First-principles data

Calculations on BaScAgTe3 in No. 63 with HSE06 yield a calculated bandgap of 1.08 eV. Calculations on MgGeP2O8 in No. 12 (+2% uniaxial strain parallel to [001]) with r2SCAN yield a calculated bandgap of 4.35 eV. In the lab, unstrained BeO (wurtzite, P63mc) shows a band gap of 10.5 eV (approximate value). Calculations on bromellite (BeO) (+1.2% uniaxial strain parallel to [1-100]) with r2SCAN yield a calculated bandgap of 8.42 eV. In the lab, LaNbO4 (C2/c) shows an optical gap of 4.35 eV (from a fit that allows for excitons, at an unstated temperature, by diffuse reflectance, on a powder). Calculations on scheelite LaNbO4 with DD-r2SCANH+SOC yield a calculated bandgap of 6.71 eV. In the lab, CuInS2 (chalcopyrite, I-42d) shows a band gap of 1.5 eV. With M11, we obtain for CuAu-ordered CuInS2 a calculated bandgap of 5.80 eV. Experimentally, unstrained Zr3N4 (phase not stated) has a band gap of 2.2 eV (approximate value). With evGW0@r2SCAN, we obtain for Zr3N4 in No. 166 (+1.6% (0001) biaxial strain) a calculated bandgap of 1.56 eV. With HISS+SOC, we obtain for Ca2CuB in No. 160 a calculated bandgap of 0.00 eV. Calculations on RhAlF6 in No. 148 with PBEsol yield a calculated bandgap of 1.80 eV.